Calculated properties

Q: What does DFT-PBE give for HfO2 [P42/nmc] (+2.25% biaxial strain in the (001) plane, other dimensions held) (remark: without LO-TO splitting)?
A: The top optical phonon is 610 cm⁻¹.
Measurements on unstrained HfO2 (monoclinic, P21/c) find a highest zone-centre phonon of 774 cm⁻¹ (highest Raman-active mode, Raman spectroscopy).

Q: What does PET-OMat-S (machine-learned potential) give for Cs₂BaSi₄ [Ima2] (remark: without LO-TO splitting)?
A: The top optical phonon is 483 cm⁻¹.

Q: What does PBE+D3(BJ) give for zinc-blende boron monophosphide [F4̄3m] (uniaxial [110] strain of -3%, laterally clamped) (remark: without LO-TO splitting)?
A: The top optical phonon is 866 cm⁻¹.
Experiment gives unstrained BP (zinc blende, F-43m) a highest zone-centre phonon of 794 cm⁻¹ (300 K, Raman scattering).

Q: What does DFT-PBEsol give for hcp zinc metal [P6₃/mmc] ((112̄0) biaxial strain, ε = +2.25%) (remark: without LO-TO splitting)?
A: The top optical phonon is 141 cm⁻¹.
As measured, unstrained Zn (hcp, P63/mmc) has a highest zone-centre phonon of 4.57 THz, or 152 cm⁻¹ (80 K, Γ3+ mode).

Task: estimate the PET-MAD-S 1.6 (machine-learned potential) result for NiSb2 [Pnnm] (-1.6% biaxial strain in the (010) plane) (remark: without LO-TO splitting).
Answer: top optical phonon 242 cm⁻¹

Q: What does PBEsol+D3(BJ) give for w-boron nitride (remark: without LO-TO splitting)?
A: The top optical phonon is 1125 cm⁻¹.
Experimentally, BN (hexagonal, P63/mmc) has a highest zone-centre phonon of 1370 cm⁻¹ (Lorentz oscillator parameters from literature infrared data).

Q: What does GFN1-xTB (tight binding) give for NbMoS2Se2 [P-6m2] (remark: without LO-TO splitting)?
A: The top optical phonon is 340 cm⁻¹.

Q: What does DFT-PBE give for B1 yttrium(III) nitride (uniaxial [110] strain of +1.6%, laterally clamped) (remark: without LO-TO splitting)?
A: The top optical phonon is 185 cm⁻¹.

Q: What does DFT-PBE give for GeSiO4 [Cmmm] (at 4 GPa) (remark: without LO-TO splitting)?
A: The top optical phonon is 866 cm⁻¹.

Q: What does PBE+D3(BJ) give for ZrSSe [P3m1] (in the unit cell of SnSSe) (remark: without LO-TO splitting)?
A: The top optical phonon is 296 cm⁻¹.

Q: What does PET-OMat-S (machine-learned potential) give for InAlPAs [R3m] (remark: without LO-TO splitting)?
A: The top optical phonon is 362 cm⁻¹.

Q: What does MACE-MPA-0 (machine-learned potential) give for La₂FeVS₆ [Fm3̄m] (remark: without LO-TO splitting)?
A: The top optical phonon is 288 cm⁻¹.

Task: estimate the DFT-PBEsol result for K2NiF4-type distrontium stannate [I4/mmm] (remark: without LO-TO splitting).
Answer: top optical phonon 698 cm⁻¹

Q: What does GFN1-xTB (tight binding) give for 4H-copper (uniaxial [112̄0] strain of +1.5%, laterally clamped) (remark: without LO-TO splitting)?
A: The top optical phonon is 145 cm⁻¹.

Q: What does PET-OMat-S (machine-learned potential) give for W₃AlC₂ [P6₃/mmc] (remark: without LO-TO splitting)?
A: The top optical phonon is 640 cm⁻¹.

Q: What does DFT-PBE give for half-Heusler LuNiBi [F-43m] (remark: without LO-TO splitting)?
A: The top optical phonon is 169 cm⁻¹.